First-principles data

Calculations on InS in C2/m (on the lattice of InSe) with WC yield a calculated band gap of 0.89 eV. In the lab, unstrained InS (orthorhombic, Pnnm) shows a band gap of 2.07 eV (4.2 K).

Calculations on 4H-SnS₂ in P6₃mc, hexagonal with HSE06 yield a calculated band gap of 1.92 eV. Experimentally, it has a band gap of 2.22 eV (4-layer polytype, optical absorption).

With PET-MAD-S 1.6 (machine-learned potential), we obtain for 8H-ZnS in P63mc (started as P63mc (form 1)) an energy of formation of -1.02 eV per atom. As measured, ZnS (phase not stated) has a formation enthalpy of -205.6 kJ/mol (298 K).

Calculations on Ag₃LiS₂ in Ibam, orthorhombic (uniaxial strain ∥ [100]: +1.5%, transverse dimensions constant) with CHGNet 0.3.0 (machine-learned potential) yield an energy relative to the unstrained cell of 0.363 meV/atom and a uniaxial stress, positive in tension of 0.341 GPa.

Calculations on Li2BiNbO6 in P4/m (at 4 GPa) with r2SCAN yield a calculated smallest direct gap of 0.699 eV.

Calculations on zincblende ZnSe in F-43m, cubic with PBE yield a calculated band gap of 1.37 eV. Measurements on it find a band gap of 2.7 eV (bulk).

With SCAN, we obtain for ordered Ga₀.₅Al₀.₅Sb₀.₇₅As₀.₂₅ in R3m, rhombohedral (remark: doubtful: it includes the strain energy of another functional's geometry) an energy of formation of -0.21 eV per atom.

Calculations on CaIrO₃ in I4/mcm, tetragonal with PBE yield an energy of formation of -1.58 eV per atom.

With PBEsol, we obtain for Zn₃S₂Te in P3m1, trigonal an energy of formation of -0.61 eV per atom.

With AM05, we obtain for BaYO₃ in Imma, orthorhombic an elastic Debye temperature of 352.3 K.

Calculations on Ga₃PAs₂ in Cm, monoclinic (chemically ordered, Imm2) with WC yield a calculated band gap of 0.75 eV.

With MACE-MPA-0+D3(BJ) (machine-learned potential), we obtain for NaLaHf₂O₆ in P4/mmm, tetragonal an energy of formation of -3.49 eV per atom.

Calculations on Cd₆S₃SeTe₂ in P3m1, trigonal (+3% isotropic strain within the (11-20) plane) with LDA yield a volume of 28.2 Å³ per atom.

With PBEsol, we obtain for a 2D sheet of GeSe₂ a lattice constant a of 3.560 Å, a mean distance to the nearest neighbour of 2.552 Å, a height between the outermost atoms of 3.025 Å, a shortest distance from Se to its first shell of neighbours of 2.552 Å and a longest distance from Se to its first shell of neighbours of 2.552 Å.

With PBE+U, we obtain for YS₂VO₈ in Aem2, orthorhombic an energy of formation of -2.31 eV per atom.

Calculations on WMo3S2Se6 in Cm (-4.5% biaxial strain in the (100) plane) with PBE+D3(BJ) (remark: doubtful) yield a mean electron mass of 0.40 electron masses.

Calculations on Hf4WC5 in R-3m (+2.4% uniaxial strain along [0001]) with LDA (VWN) yield a density of states within about 0.2 eV of the Fermi level of 0.196 states/eV per atom.

With PET-OMat-S (machine-learned potential), we obtain for MnCo3 in C2/m a lowest optical phonon at the zone centre (negative if imaginary) of 129.3 cm⁻¹.

With PET-MAD-S 1.6+D3(BJ) (machine-learned potential), we obtain for ScSbSe2Te in R3m an energy of formation of -1.06 eV per atom.

With PBEsol, we obtain for In₆GaSb₇ in R3m, rhombohedral (remark: doubtful: it includes the strain energy of another functional's geometry) an energy of formation of -0.06 eV per atom.

Calculations on WTi₃Si₄ in Pmm2, orthorhombic (-0.5% isotropic strain within the (001) plane) with PBE yield a density of states within about 0.2 eV of the Fermi level of 0.523 states/eV per atom, an energy relative to the unstrained cell of 0.800 meV/atom and a mean in-plane stress, positive in tension of -1.396 GPa.

With PET-OMat-S (machine-learned potential), we obtain for ScHfFe4 in F-43m (-3% biaxial strain in the (110) plane) an energy relative to the unstrained cell of 17.91 meV/atom and a mean in-plane stress, positive in tension of -7.010 GPa.

With PBEsol, we obtain for Sc₂Y₂AlN₅ in R3m, rhombohedral an energy of formation of -1.74 eV per atom.

With PBEsol, we obtain for Ga₂AlPAs₂ in C2, monoclinic a volume of 21.9 Å³ per atom.

With PBEsol, we obtain for VO₂ in I4/mmm, tetragonal (+1% axial strain in the [001] direction) a lattice constant a of 9.754 Å, a lattice constant c of 5.835 Å, a density of 1.985 g/cm³, a mean distance to the nearest neighbour of 1.763 Å, a shortest distance from V to its first shell of neighbours of 1.762 Å and a longest distance from V to its first shell of neighbours of 1.764 Å. Measurements on unstrained VO2 (monoclinic, P21/c) find a density of 4.65 g/cm³ (X-ray density).

With r2SCAN, we obtain for ordered Ge₀.₂₅Si₀.₇₅ in C2/m, monoclinic (under 1 GPa) a calculated smallest direct gap of 1.067 eV.

With r2SCAN, we obtain for ordered Hf₀.₇₅Zr₀.₂₅O₂ in Amm2, orthorhombic (-1% axial strain in the [001] direction) a lattice constant a of 3.576 Å, a lattice constant b of 7.149 Å, a lattice constant c of 10.27 Å, a density of 9.547 g/cm³, a mean distance to the nearest neighbour of 2.060 Å and a shortest distance from Zr to its first shell of neighbours of 2.073 Å.

Calculations on TaIrCo₂ in P4/mmm, tetragonal with PBE yield an energy of formation of -0.39 eV per atom.

Calculations on Mo₂Co₂NiSi₄ in P3m1, trigonal ((0001) in-plane biaxial strain of +3%, no out-of-plane cell relaxation) with PET-MAD-S 1.6 (machine-learned potential) yield an energy relative to the unstrained cell of 31.24 meV/atom and a mean in-plane stress, positive in tension of 11.55 GPa.

Calculations on antiperovskite Co₃SnC with PBEsol yield an energy of formation of -0.08 eV per atom.

Calculations on a 2D sheet of ordered PtS₀.₅Se₁.₅ with r2SCAN+rVV10 (remark: doubtful) yield a hole mass (harmonic mean over directions) of 2.620 m_e.

Calculations on InC in P6₃/mmc, hexagonal with PW91 yield an energy of formation of 1.35 eV per atom.